Simulation summary

A (111)-oriented surface of Cs2WBr6 (space group Fm-3m, cubic) (thickness t = 12.2 Å) was studied in r²SCAN, where its mean NN distance equals 2.809 angstrom, its film thickness measured between the outermost atomic centers equals 9.155 angstrom and its smallest interatomic separation equals 2.534 angstrom.

Within PBEsol+SOC, a (11-20)-oriented surface of CsPrS2 (space group R-3m, rhombohedral) (thickness t = 8.4 Å) (remark: doubtful: differences from other cells or methods may come from unequal k-meshes, smearings or other settings) is found to have a largest single-atom μ_orb (magnitude) of 1.638 μB.

Within HSE, the (10-11) surface of Y4Zr3O12 (space group R-3) (9.6 Å film) is found to have a surface energy γ of 1.32 J/m2.

An atomically thin sheet of MnTa2S6 (space group C2/m, monoclinic) (thickness 1 layer) was studied in rVV10, where its mean NN distance equals 2.398 angstrom, its distance between the outermost atomic planes equals 3.068 angstrom, its lattice parameter a equals 3.406 angstrom and its b lattice parameter equals 17.33 angstrom.

Within r²SCAN, oxygen-site bromine (next to 1 Ti) in Ruddlesden-Popper Sr2TiO4 (1 of 20 replaced) is found to have a calculated maximum gap around the Fermi energy of 2.733 eV and a calculated energy gap between occupied and unoccupied states of 0.000 eV. In the lab, undoped Sr2TiO4 (I4/mmm) shows a band gap of 3.52 eV (powder, 295 K, diffuse reflectance).

Within r²SCAN, In4Al4N2AsP5 (space group Imm2, orthorhombic) is found to have an average volume per atom of 20.3 Å³ per atom.

Within PET-MAD-S 1.6 (machine-learned potential), LiCd2GaTe4 (space group I-42m) is found to have a C44 of 20.05 GPa, a Γ-point frequency of the computational cell's topmost phonon branch of 309.9 cm-1, a Poisson's ratio (Voigt–Reuss–Hill average) of 0.318, a polycrystalline longitudinal sound velocity of 3.140 km s⁻¹, an aggregate shear-wave velocity V_S of 1.623 km s⁻¹ and a Debye temperature Θ_D from the average sound velocity of 169.5 K.

SrH4N2 (space group I41/amd, tetragonal) was studied in rSCAN, where its calculated energy gap equals 2.74 eV.

PbCdSe2 (space group P63mc, hexagonal) was studied in GGA-PBEsol, where its electron effective mass m* equals 0.26 m₀.

Within PET-MAD-S 1.6 (machine-learned potential), V2Pd2C (space group R-3m, rhombohedral) is found to have a heat of formation of -0.45 eV/atom.

TiBi4 (space group C2/c, monoclinic) was studied in r²SCAN, where its lattice parameter a equals 9.427 angstrom, its b lattice parameter equals 13.49 angstrom, its lattice parameter c equals 5.849 angstrom, its crystal density equals 10.05 g cm⁻³, its mean NN distance equals 2.957 angstrom and its interaxial angle β in the conventional cell equals 128.3 degrees.

Arsenic-site tin (site 3 of 4) in Ga4Al3As4Sb3 (space group P1, triclinic) (1 of 8 replaced) was studied in GGA-PBEsol, where its calculated energy gap between occupied and unoccupied states equals 0.000 eV.

A (10-10)-oriented surface of W2Co3Ni3 (space group R32, rhombohedral) (thickness t = 7.7 Å) was studied in MACE-MPA-0 (machine-learned potential), where its surface energy γ equals 2.67 J/m2.

Within r²SCAN, Nb2Si2BiSb (space group P4mm, tetragonal) is found to have a calculated energy gap of 0.00 eV.

A neutral Ti vacancy in Ti2SnN (space group P63/mmc) (32-atom cell, from the pure elements) was studied in r²SCAN, where its E_f equals 2.03 eV.

Within HSE, scandium-site indium in ScTe2 (space group C2/m, monoclinic) (1 of 10 replaced) (remark: doubtful: the cells may differ in a second way, such as a distortion that only some of them made, so their differences needn't come from the stated change) is found to have a density of states N(E) averaged over approximately E_F ± 0.4 eV of 0.088 states/eV per atom.

Within r²SCAN, tellurium-site bismuth (site 8 of 8) in W2TiMoTe8 (space group P3m1, trigonal) (1 of 24 replaced) is found to have a density of states N(E) averaged over approximately E_F ± 0.4 eV of 0.328 states/eV per atom.

Within rMGGAC, a (110)-oriented surface of Cr4Al (space group I4/m, tetragonal) (thickness t = 9.0 Å) is found to have a WF of 3.87 eV.

A (110)-oriented surface of Rb3CrH6 (space group Fm-3m, cubic) (thickness t = 6.2 Å) was studied in GGA-PBEsol, where its conduction band minimum below the vacuum level equals 1.34 eV.

A (0001)-oriented surface of Au3Ag (space group P63/mmc, hexagonal) (thickness t = 9.6 Å) was studied in GGA-PBEsol (remark: doubtful), where its density of states N(E) averaged over approximately E_F ± 0.2 eV equals 0.343 states/eV per atom.

Within vdW-DF-C09, Y4IrAg3 (space group P4/mmm) (remark: doubtful: it includes the strain energy of another functional's geometry) is found to have a heat of formation of -0.47 eV/atom.

Within HSE, neutral interstitial boron in Pd5In (space group R32, rhombohedral) (supercell size: 24 atoms) is found to have a density of states N(E) averaged over approximately E_F ± 0.4 eV of 0.364 states/eV per atom.

Within HSE03, the (001) surface of ZrTaSi (space group I4/mmm) (14.6 Å film) is found to have a calculated energy gap of 0.00 eV.

Within TM, Fe substituting for Ca in scheelite-type CaMoO4 (space group I41/a) (1 in 4) is found to have a total spin moment per cell of 4 μB and a highest spin moment of any atom of 3.638 μB.